4BS (Pb5SO8), ε_biax = -2% in the (001) plane by PBEsol => cell volume per atom 17.3 Å³ per atom; vs experiment: unstrained Pb5SO8 (P21/c): volume = 17.52 Å³/atom (diffraction)
Ni4Pd2Pt (R3m, No. 160), spin-restricted by TM => theoretical E_gap 0.00 eV
MgUSr2O6 (Fm-3m, No. 225) by PBEsol => elastic tensor component C44 54.63 GPa, Voigt-Reuss-Hill Poisson ratio ν_VRH 0.290, polycrystalline P-wave velocity 5.545 km/s, polycrystalline shear wave velocity 3.013 km/s, Debye temperature ΘD from the average sound velocity 417.8 K
K3Na2AuO2Te (P-4m2), +2% biaxial strain in the (001) plane, other dimensions held by PBEsol => hole effective mass (harmonic mean over directions) 1.470 m0, energy relative to the unstrained structure 3.442 meV per atom, average in-plane stress (tensile positive) 1.081 GPa
NiMn3Y2Si4 (P-4m2, No. 115) by SevenNet-l3i5 (machine-learned potential) => formation energy -0.70 eV/atom
CoPd2K2S4 (Fmmm, No. 69), FM by WC => near-Fermi-level density of states (DOS, window half-width ≈ 0.4 eV) 0.283 states/eV per atom, spin polarisation in the vicinity of the Fermi level -78.19 %, largest on-site spin moment 0.934 μB
Pb2RuLiO6 (R3, No. 146) by r2SCAN (remark: doubtful: two programs disagree under PBEsol) => net spin moment 0.13 μB/atom
ZrHf3C2 (R-3m, No. 166) by PBEsol => near-Fermi-level density of states (DOS, window half-width ≈ 0.4 eV) 0.528 states/eV per atom
Fe2Co2Ga (R-3m) by LDA => K0 230 GPa
Sc2O3 (C2/m), +3.6% shear strain between [001] and [010] by PBEsol => effective mass of electrons 2.48 m0
CoCdF5 (Immm, No. 71), AFM, alternating (110) planes by BLYP+SOC => largest on-site spin moment 3.019 μB, max. abs. orbital moment on a single atom 0.137 μB
TiSrBaSe4 (P2_1/m, No. 11) by vdW-DF3-opt1 => theoretical lowest direct bandgap 1.743 eV
La2CoLiC (P4/mmm) by PBEsol => K0 80 GPa
TaYGe (P4/nmm, No. 129) by MACE-MPA-0 (machine-learned potential) => K0 108 GPa
AlWO4 (Immm, No. 71), at 20 gigapascals by WC => theoretical E_gap 0.00 eV
VReSe4 (Cm) by LDA => near-Fermi-level density of states (DOS, window half-width ≈ 0.2 eV) 0.373 states/eV per atom
rhombohedral lanthanum ferrite, +2% axial strain along [11-20] at fixed cross-section by SevenNet-0 (machine-learned potential) => longitudinal stress in uniaxial tension (+) or compression (−) 4.912 GPa
IrNiFe2Ag3 (Cm) by HSE12 => net spin moment 1.21 μB/atom
Pt7Ta6 (R-3m, No. 166) by optB86b-vdW+SOC => theoretical E_gap 0.00 eV
HgCu2SiSeS2Te (Cm, No. 8) by revM11 => theoretical lowest direct bandgap 5.698 eV
Sc4CoNi3 (Pmm2) by PBEsol => a 3.326 angstrom, unit-cell parameter b 4.072 angstrom, c 9.341 angstrom, crystallographic density Dx 5.445 g/cm3, average distance from each atom to its closest neighbor 2.543 angstrom
Sb4TeSe3Br4 (P3m1, No. 156) by r²SCAN+D3(BJ) => hole effective mass (harmonic mean over directions) 0.857 m0
rock-salt VN (Fm-3m), at 12 GPa by HSE06 => near-Fermi-level density of states (DOS, window half-width ≈ 0.2 eV) 0.586 states/eV per atom, mean Fermi velocity ⟨vF⟩ 6.361 10⁵ m/s
CuPt8 (I4/mmm, No. 139), at the lattice parameters of Rh8Cu by r2SCAN => average distance from each atom to its closest neighbor 2.627 angstrom, average nearest-neighbor distance at the 12-coordinate Pt site 2.681 angstrom